r2SCAN+rVV10 predicts that Y2S3 (space group R-3c) has a formation energy of -2.40 eV/atom. In experiments on Y2S3 (P21/m), the formation enthalpy is -1180 kJ/mol (298 K).

HSE predicts that ScInS₂ (space group R-3m, no. 166) has a formation energy of -1.45 eV/atom.

r2SCAN+U predicts that TiNbO₄ (space group Pc, no. 7) has a formation energy of -3.10 eV/atom.

r²SCAN gives TiAl₄ (space group I4/m, no. 87) a formation energy of -0.23 eV/atom.

r²SCAN gives Ti₄Ag₉C₃ (space group P-3m1, no. 164) a formation energy of -0.38 eV/atom.

r2SCAN+D4 predicts that Bi₂CdS₄ (space group R-3m, no. 166) has a formation energy of -0.52 eV/atom.

HSE predicts that LaSbS₄ (space group I4₁/a, no. 88) has a formation energy of -1.01 eV/atom.

r2SCAN+rVV10 gives RbNa₂As (space group Fm-3m, no. 225) a formation energy of -0.48 eV/atom.

r2SCAN+rVV10 predicts that Pb₂HfSnO₆ (space group R3, no. 146) has a formation energy of -2.18 eV/atom.

r²SCAN gives InGaTeSe₄ (space group Cc, no. 9) a formation energy of -0.44 eV/atom.

r²SCAN predicts that La₃Pt₄ (space group R-3, no. 148) has a formation energy of -1.24 eV/atom.

r2SCAN+rVV10 predicts that Sn₁₇Te₇S₂₄Cl₂₀ (space group P1, no. 1) (no spin) has a formation energy of -0.68 eV/atom.

r²SCAN gives ZnHf2Se4 (space group Fd-3m) a formation energy of -1.21 eV/atom.

HSE gives LiBeP (space group P6₃mc, no. 186) a formation energy of -0.62 eV/atom.

r²SCAN predicts that GaAl3Se6 (space group P6) has a formation energy of -0.89 eV/atom.

HSE gives BaB2C8 (space group P21/c) a formation energy of -0.18 eV/atom.

r2SCAN+U gives GaMoO₃ (space group R3m, no. 160) a formation energy of -2.06 eV/atom.

r²SCAN gives Sr₂Al (space group C2/m, no. 12) a formation energy of -0.15 eV/atom.

HSE gives zinc-blende InSb a formation energy of -0.23 eV/atom. When it is measured, the formation enthalpy is -30.5 kJ/mol, or -0.158 eV/atom.

r2SCAN+rVV10 gives defect chalcopyrite ZnGa₂Se₄ a formation energy of -0.76 eV/atom.

r²SCAN predicts that HgZn₃Se₄ (space group I-42m, no. 121) has a formation energy of -0.69 eV/atom.

r2SCAN+rVV10 gives InSe2 (space group C2/m) a formation energy of -0.51 eV/atom.

r²SCAN predicts that β-NbON has a formation energy of -1.99 eV/atom.

r²SCAN predicts that LuAl4C3N (space group P3m1) has a formation energy of -0.68 eV/atom.

r2SCAN+rVV10 predicts that Mg₅Pd₅Sb (space group Pmm2, no. 25) has a formation energy of -0.62 eV/atom.

r²SCAN gives TiRu₆Ga₅ (space group Cmmm, no. 65) a formation energy of -0.47 eV/atom.

r2SCAN+rVV10 predicts that Cs₃Rb₅(SH)₄I₄ (space group R3m, no. 160) has a formation energy of -1.24 eV/atom.

r2SCAN+U gives GeMoO₄ (space group Cmmm, no. 65) a formation energy of -1.96 eV/atom.

r²SCAN gives HfH₃ (space group P6₃/mmc, no. 194) a formation energy of -0.38 eV/atom.

r²SCAN predicts that Li2BaCd4 (space group I4/mmm) has a formation energy of -0.29 eV/atom.

r2SCAN+U gives HfV2O6 (space group C2/m) a formation energy of -2.89 eV/atom.

r²SCAN predicts that SnGeO₄ (space group Cmmm, no. 65) has a formation energy of -1.79 eV/atom.